First-principles data

At the PET-OMAD-S (machine-learned potential) level, monoclinic Sn$_{3}$Cd$_{3}$Se$_{5}$Te (C2/m, no. 12) shows a volume of 24.9 Å³/atom.
According to PBEsol+DMFT, tetragonal Pt$_{7}$VGe$_{2}$ (I4/mmm, no. 139) has a calculated band gap of 0.00 eV.
At the PET-MAD-S 1.6 (machine-learned potential) level, tetragonal AlPt$_{2}$Ti (P4/mmm, no. 123) shows a volume of 14.8 Å³/atom.
At the HSE06+BSE level, orthorhombic ZnSiO$_{3}$ (Cmcm, no. 63) shows a reflectance at 589 nm of 11.17 % and a refractive index at 589 nm of 2.004. In experiments on ZnSiO3 (amorphous), the refractive index is 1.65 (at 589 nm).
At the PET-OMat-S (machine-learned potential) level, monoclinic PdNi$_{3}$PtZr (Cm, no. 8) (Cm-ordered, unlike-pair fraction 42%) shows a transverse speed of sound in a polycrystal of 2.652 km/s and an elastic Debye temperature of 367.6 K.
According to PBEsol, orthorhombic WInN$_{3}$ (Pmc2$_{1}$, no. 26) (+3% (001) biaxial strain) has a volume of 12.7 Å³/atom.
At the rVV10 level, triclinic C$_{8}$H$_{7}$BrSe$_{2}$ (P$\bar{1}$, no. 2) shows a hole mass (harmonic mean over directions) of 1.680 m_e, a shear modulus (Hill average) of 5.25 GPa, a Young's modulus (Hill average) of 13.84 GPa and a Poisson's ratio (Hill average) of 0.319.
According to PBEsol, VPt4Ni3Si4 (Pm) has a density of states within about 0.4 eV of the Fermi level of 0.595 states/eV per atom.
According to HSE06+D3, rhombohedral BiAsSe$_{3}$ (R3m, no. 160) has a calculated smallest direct gap of 0.868 eV.
At the r2SCAN level, monoclinic Cu$_{2}$SO$_{3}$ (P2$_{1}$/c, no. 14) (-0.8% (010) biaxial strain) shows a median energy of the optical transitions of 6.214 eV, an energy relative to the unstrained cell of 0.742 meV/atom and a mean in-plane stress, positive in tension of -0.996 GPa.
At the DD-r2SCANH level, cubic perovskite TaAgO$_{3}$ (constrained to the KTaO$_{3}$ lattice) shows a calculated smallest direct gap of 3.805 eV.
At the HSE06 level, Hf2MoSnTe6S2 (P2/m) shows a calculated band gap of 0.00 eV.
At the PBEsol level, rhombohedral LuMg$_{2}$SbO$_{6}$ (R3, no. 146) shows an elastic Debye temperature of 534.6 K.
At the TASK level, Ga4AlP5 (I-4m2) (at 6 GPa) shows a calculated smallest direct gap of 2.224 eV.
According to r2SCAN, B2 TiAu (Pm-3m) (at 2.5 GPa) has a lattice constant a of 3.241 Å, a density of 11.94 g/cm³, a mean distance to the nearest neighbour of 2.807 Å, a shortest distance from Ti to its first shell of neighbours of 2.807 Å, a longest distance from Ti to its first shell of neighbours of 2.807 Å and a change in volume of -1.631 %. Experimentally, TiAu (Pm-3m) at ambient pressure has a = 3.254 Å (diffraction).
At the PBEsol level, cubic TaPb$_{2}$ScO$_{6}$ shows an electron effective mass of 0.26 m_e.
According to PET-OMAD-S (machine-learned potential), orthorhombic Ga$_{4}$Ti$_{3}$ (Immm, no. 71) (uniaxial strain ε = +1% along [100]) has an energy relative to the unstrained cell of 0.492 meV/atom and a uniaxial stress, positive in tension of 1.038 GPa.
At the rVV10 level, MnIrO4 (Pmc21) shows a magnetic moment of 0.36 μB/atom.
At the Vashishta (force field) level, SiO2 (P6222) (-2.4% uniaxial strain along [0001]) shows a volume of 13.2 Å³/atom. In experiments on unstrained SiO2 (P6222), the volume is 13.23 Å³/atom (diffraction).
According to MACE-MPA-0 (machine-learned potential), trigonal ordered SrCd$_{0.5}$Zn$_{0.5}$OS (P3m1, no. 156) has a shear modulus (Hill average) of 26.04 GPa, a Young's modulus (Hill average) of 67.75 GPa, an elastic constant C11 of 95.70 GPa, an elastic constant C12 of 40.82 GPa, an elastic constant C13 of 38.07 GPa and an elastic constant C33 of 85.79 GPa.
At the HSE06 level, SrRbCl3 (R-3) shows a calculated band gap of 6.59 eV.
According to r2SCAN, tetragonal Hg$_{5}$Cu$_{4}$Mn (P4/mmm, no. 123) (-2.4% (001) biaxial strain) has a magnetic moment of 0.41 μB/atom.
At the rVV10 level, monoclinic XeC$_{2}$O$_{4}$F$_{2}$ (C2/m, no. 12) (remark: without LO-TO splitting) shows a highest zone-center phonon of 2280 cm-1.
At the LDA level, cubic RhVTe (F$\bar{4}$3m, no. 216) shows a magnetic moment of 0.67 μB/atom.
At the LAK level, trigonal AlInScN$_{3}$ (P3m1, no. 156) shows an electron effective mass of 0.33 m_e.
According to PBEsol, tetragonal HfMgO$_{3}$ (P4mm, no. 99) has an electron effective mass of 0.39 m_e.
At the PBEsol+D3(BJ) level, cubic Sn (Pm$\bar{3}$m, no. 221) shows a density of states within about 0.2 eV of the Fermi level of 0.542 states/eV per atom, a shear modulus (Hill average) of 17.19 GPa, a Young's modulus (Hill average) of 47.13 GPa, an elastic constant C44 of 2.55 GPa and a Poisson's ratio (Hill average) of 0.371. As measured, Sn (I41/amd) has a Poisson's ratio of 0.36. As measured, Sn (β, I41/amd) has a Young's modulus of 54 GPa. As measured, Sn (β-Sn (white), I41/amd) has a shear modulus of 19.9 GPa.
According to rVV10, triclinic C$_{8}$H$_{14}$O$_{4}$ (P1, no. 1) (-0.5% (010) biaxial strain) has a lattice constant a of 5.557 Å, a lattice constant b of 6.178 Å, a lattice constant c of 6.471 Å, a density of 1.382 g/cm³, a mean distance to the nearest neighbour of 1.104 Å and a shortest distance from C to its first shell of neighbours of 1.097 Å.
At the HSE06 level, monoclinic ordered Ga$_{0.125}$Al$_{0.875}$P$_{0.25}$As$_{0.75}$ (Pm, no. 6) shows a formation energy of -0.63 eV/atom.
According to PBEsol, hexagonal GaAuSc (P$\bar{6}$m2, no. 187) has an elastic constant C33 of 147.4 GPa, an elastic constant C44 of 48.58 GPa, a highest zone-centre vibration of the computed cell of 244.6 cm⁻¹, a Poisson's ratio (Hill average) of 0.293, a longitudinal speed of sound in a polycrystal of 4.396 km/s and a transverse speed of sound in a polycrystal of 2.380 km/s.
At the PET-OMAD-S (machine-learned potential) level, monoclinic Cs$_{2}$H$_{2}$Te (C2/c, no. 15) (-1% (010) biaxial strain) shows a volume of 32.9 Å³/atom.
At the LDA level, tetragonal ZnNaRb$_{2}$F$_{6}$ (I4/mmm, no. 139) (constrained to the K$_{2}$NaZnF$_{6}$ lattice) shows a density of states within about 0.2 eV of the Fermi level of 0.834 states/eV per atom.